DFT results

formula, space group, case, theory, remark, ionization energy [eV], experiment
rhombohedral Li2TaSbO6, "R-3, rhombohedral", "(11-20)-oriented surface, film thickness 5.2 Å", PW91, -, 6.7, -
vacancy-ordered double perovskite cesium hexachloroplumbate(IV), -, "(110)-oriented surface, film thickness 15.3 Å", GGA-PBE, -, 7.3, -
GaAlO3, -, "(100)-oriented slab, thickness ≈ 12 Å, indices referred to the ordered cell, In substituted for the outermost Al", GGA-PBEsol, -, 6.6, -
tetragonal ordered K0.8Na0.2Cl, "I4/m, tetragonal", "(001)-oriented surface, film thickness 12.3 Å", PBE+D3, -, 6.2, -
monoclinic ordered As2S1.5Se1.5, "Cm, monoclinic", "nanosheet, 3L", PBEsol+D3(BJ), doubtful, 4.9, -
hexagonal boron nitride (BN), "P-6m2, hexagonal", "nanosheet, 3L", r²SCAN+rVV10, -, 6.0, -
Si3CGe2, I-4m2, "(100) surface, 3.6 Å film", DFT-LDA, -, 4.4, -
rhombohedral bismuth telluride (Bi2Te3), "R-3m, rhombohedral", "nanosheet, 1-layer slab", optB86b-vdW, -, 5.5, Bi2Te3 (R-3m): ionisation energy 5.3 eV (photoemission threshold)
rhombohedral germanium selenide, -, "(11-20)-oriented surface, film thickness 11.7 Å", HSE06@PBE, -, 5.1, "GeSe (orthorhombic (GeS-type, Pnma)): ionisation energy 5.47 eV (photoemission)"
orthorhombic hafnia (HfO2), "Pca21, orthorhombic", "(100)-oriented surface, film thickness 10.5 Å", DFT-LDA, -, 7.2, -
theta-aluminum oxide, "C2/m, monoclinic", "(110)-oriented surface, film thickness 5.7 Å", GGA-PBE, -, 7.1, -
ZrOSe, P213, "(001) surface, 11.6 Å film", GGA-PBEsol, -, 4.5, -
CsO3Cl, Pmn21, "(100) surface, 13.1 Å film", GGA-PBE, -, 6.3, -
4H-tin disulfide, "P63mc, hexagonal", "nanosheet, 1-layer slab", r²SCAN+rVV10, -, 7.1, "SnS2 (P-3m1): ionisation energy 6.44 eV (single crystal, 300 K, slight surface contamination, possible band bending, XPS)"
magnesium silicon arsenide (MgSiAs2), -, "(11-20)-oriented slab, thickness ≈ 10 Å, indices referred to the ordered cell, Bi substituted for the outermost As", HSE, -, 4.8, -
ordered As2Te1.5Se1.5, -, nanosheet, PBE+D3(BJ), doubtful, 4.4, -
GeSiO4, I41md, "(110) surface, 4.3 Å film", HSE06@PBE, -, 10.0, -
SbBr3, C2/m, "sheet, 2 layers", PBE+D3(BJ), -, 6.6, -
monoclinic ordered In0.2Ga0.8P, "Cm, monoclinic", "(010)-oriented surface, film thickness 3.9 Å", r²SCAN, -, 5.8, -
wurtzite aluminum arsenide, -, "(10-10)-oriented surface, film thickness 3.4 Å", DFT-LDA, -, 5.8, AlAs (F-43m): ionisation energy 6 eV
monoclinic ordered In0.2Ga0.4Al0.4As, "Cm, monoclinic", "(010)-oriented surface, film thickness 8.2 Å", GGA-PBE, -, 5.1, -
trigonal copper iodide (CuI), "P3m1, trigonal", "nanosheet, 4L", PBE+D3(BJ), doubtful, 4.7, CuI (F-43m): ionisation energy 5.2 eV
AlBN2, -, "(11-20)-oriented slab, roughly 7 Å in thickness, a {110} face of the cubic parent, outermost aluminum substituted with scandium", HSE03, -, 3.5, -
rhombohedral calcium chloride (CaCl2), "R-3m, rhombohedral", "nanosheet, 3L", DFT-LDA, -, 7.9, -